DFT results

Task: estimate the r²SCAN+rVV10 result for Nb2MoTe2Se4 in R3m.
Answer: average volume per atom 23.5 A^3/atom

Q: What does r²SCAN+U give for Cs5Ce2F12 in C2/m?
A: The average volume per atom is 22.0 A^3/atom.

Task: estimate the r2SCAN meta-GGA result for ZrPt5 in Cmmm.
Answer: average volume per atom 16.0 A^3/atom

Task: estimate the r2SCAN meta-GGA result for CaMg(AsO4)F in C2/c.
Answer: average volume per atom 12.1 A^3/atom
In the lab, it shows a volume of 12.11 Å³/atom (diffraction).

Q: What does r2SCAN meta-GGA give for Ni5Zn2Sn in I4/mmm?
A: The average volume per atom is 12.1 A^3/atom.

Task: estimate the r2SCAN meta-GGA result for Mg4Ir2SnSi in P-6m2.
Answer: average volume per atom 18.0 A^3/atom

Task: estimate the r2SCAN meta-GGA result for Na3Li(CO3)2 in C2/m.
Answer: average volume per atom 10.4 A^3/atom

Task: estimate the r²SCAN+rVV10 result for C4H10N10O8P2Zn3 in C2/c.
Answer: average volume per atom 9.6 A^3/atom
In experiments on it, the volume is 9.92 Å³/atom (296 K, diffraction).